crystal & symmetry & system & theory & remark & result & observed \\
\hline
MgBe2N2 & No. 164 & - & hybrid DFT (HSE06) & - & theoretical largest energy gap near the Fermi level 5.409 eV; theoretical electronic gap between occupied and empty levels 5.409 eV & - \\
Sc4InAlN6 & No. 25 & substitutional Sb on the N site (site 1 of 6), on 1 of 24 sublattice sites & DFT (r2SCAN) & - & theoretical largest energy gap near the Fermi level 0.959 eV; theoretical electronic gap between occupied and empty levels 0.959 eV & - \\
Cd3S2Te & No. 43 & substitutional I on the Te site, on 1 of 4 sublattice sites & DFT (r2SCAN) & - & theoretical largest energy gap near the Fermi level 1.034 eV; theoretical electronic gap between occupied and empty levels 0.000 eV & - \\
ScGa3Al2N6 & No. 146 & substitutional P on the N site (site 2 of 4), on 1 of 24 sublattice sites & DFT (PBEsol) & - & theoretical largest energy gap near the Fermi level 2.458 eV; theoretical electronic gap between occupied and empty levels 2.458 eV & - \\
ReSTe & No. 216 & - & B1WC & - & theoretical largest energy gap near the Fermi level 0.820 eV; theoretical electronic gap between occupied and empty levels 0.820 eV & - \\
Si2N2O & Cmc21 & Pt substituting for Si, 1 in 16 & evGW@r2SCAN & doubtful & theoretical largest energy gap near the Fermi level 3.348 eV & - \\
Ag2H2OFI & No. 4 & substitutional Cl on the F site, on 1 of 4 sublattice sites & hybrid DFT (HSE06) & doubtful & theoretical largest energy gap near the Fermi level 2.849 eV; theoretical electronic gap between occupied and empty levels 2.849 eV & - \\
TaNbO5 & No. 5 & substitutional N on the O site (site 2 of 6), 10% N doping & DFT (LDA) & - & theoretical largest energy gap near the Fermi level 1.931 eV; theoretical electronic gap between occupied and empty levels 0.000 eV & - \\
ordered Sc0.25Al0.75N & No. 38 & neutral missing Al atom (site 1 of 2), 64 atoms/cell & DD-r2SCANH & doubtful & theoretical largest energy gap near the Fermi level 2.222 eV & - \\
Pb7S5Se2 & No. 166 & neutral missing S atom (site 3 of 3), 42 atoms/cell & GW (G0W0@PBE) & - & theoretical largest energy gap near the Fermi level 0.515 eV; theoretical electronic gap between occupied and empty levels 0.515 eV & - \\
ordered Ge0.875Si0.125 & No. 11 & - & DFT (r2SCAN) & - & theoretical largest energy gap near the Fermi level 0.207 eV; theoretical electronic gap between occupied and empty levels 0.207 eV & - \\
AgTaF6 & No. 132 & substitutional Cl on the F site (site 1 of 2), on 1 of 24 sublattice sites & hybrid DFT (HSE06) & - & theoretical largest energy gap near the Fermi level 4.753 eV; theoretical electronic gap between occupied and empty levels 4.753 eV & - \\
KGeTaS5 & No. 2 & substitutional Mo on the Ta site, on 1 of 6 sublattice sites & DD-r2SCANH & doubtful & theoretical largest energy gap near the Fermi level 1.338 eV & - \\
HfTiSnS6 & - & sheet & hybrid DFT (HSE06) & - & theoretical largest energy gap near the Fermi level 1.411 eV; theoretical electronic gap between occupied and empty levels 1.411 eV & - \\
ordered Sc0.875Ga0.125N & No. 12 & - & hybrid DFT (HSE06) & - & theoretical largest energy gap near the Fermi level 1.242 eV; theoretical electronic gap between occupied and empty levels 1.242 eV & - \\
Zn2Mo3O8 & No. 186 & substitutional Mn on the Zn site (6-fold site), on 1 of 4 sublattice sites & DFT (r2SCAN) & doubtful: this method may have relaxed the cell to another structure than the given one & theoretical largest energy gap near the Fermi level 0.606 eV; theoretical electronic gap between occupied and empty levels 0.606 eV & undoped Zn2Mo3O8 (P63mc): band gap 1.9 eV \\
chalcopyrite CuGaS2 & - & substitutional Li on the Cu site, on 1 of 10 sublattice sites & hybrid DFT (HSE06) & - & theoretical largest energy gap near the Fermi level 2.294 eV; theoretical electronic gap between occupied and empty levels 2.294 eV & undoped CuGaS2 (chalcopyrite, I-42d): band gap 2.43 eV (direct) \\
ordered Ga0.5Al0.5P0.5Sb0.5 & No. 6 & neutral Sb on the P site (site 3 of 3), 24 atoms/cell & hybrid DFT (HSE06) & - & theoretical largest energy gap near the Fermi level 0.630 eV; theoretical electronic gap between occupied and empty levels 0.630 eV & - \\
MgTe & No. 160 & - & r2SCAN+D4 & - & theoretical largest energy gap near the Fermi level 3.143 eV; theoretical electronic gap between occupied and empty levels 3.143 eV & MgTe (F-43m): band gap 3.6 eV \\
ordered Mg0.25Cd0.375Zn0.375O & No. 6 & neutral Mg self-interstitial, 32 atoms/cell & DD-r2SCANH & - & theoretical largest energy gap near the Fermi level 2.069 eV; theoretical electronic gap between occupied and empty levels 2.069 eV & - \\
ordered In0.625Ga0.375P & No. 8 & neutral O interstitial, 32 atoms/cell & r2SCAN+rVV10 & - & theoretical largest energy gap near the Fermi level 1.376 eV; theoretical electronic gap between occupied and empty levels 1.376 eV & - \\
MgV2HfO6 & No. 146 & - & DFT (PBEsol) & - & theoretical largest energy gap near the Fermi level 0.360 eV; theoretical electronic gap between occupied and empty levels 0.000 eV & - \\
RbKAuP & No. 38 & neutral K on the Au site, 32 atoms/cell & hybrid DFT (HSE06) & - & theoretical largest energy gap near the Fermi level 1.169 eV; theoretical electronic gap between occupied and empty levels 1.169 eV & - \\
hexagonal-diamond Ge & P63/mmc & - & hybrid DFT (HSE06) & - & theoretical largest energy gap near the Fermi level 0.491 eV; theoretical electronic gap between occupied and empty levels 0.491 eV & - \\